At the r2SCAN level, Cu3SbSe4 (space group I-42m) (remark: doubtful: it includes the strain energy of another functional's geometry) shows an energy of formation of -0.24 eV per atom. In experiments on it, the formation enthalpy is -178 kJ/mol (at 298 K, by electromotive force measurements).
At the MS1 level, a S substitutional on N (SN) (next to 6 Y) in YScN2 (space group P-3m1) (substituted fraction x = 1/24) shows a calculated widest gap near the Fermi level of 0.405 eV and a calculated gap between filled and empty levels of 0.000 eV.
According to r2SCAN+rVV10, Mg5Au6Ga (space group C2/m) (remark: doubtful) has a density of states within about 0.4 eV of the Fermi level of 0.312 states/eV per atom.
According to r2SCAN+SOC, Y3ZrRh4 (space group P4/mmm) has a density of states within about 0.4 eV of the Fermi level of 0.551 states/eV per atom.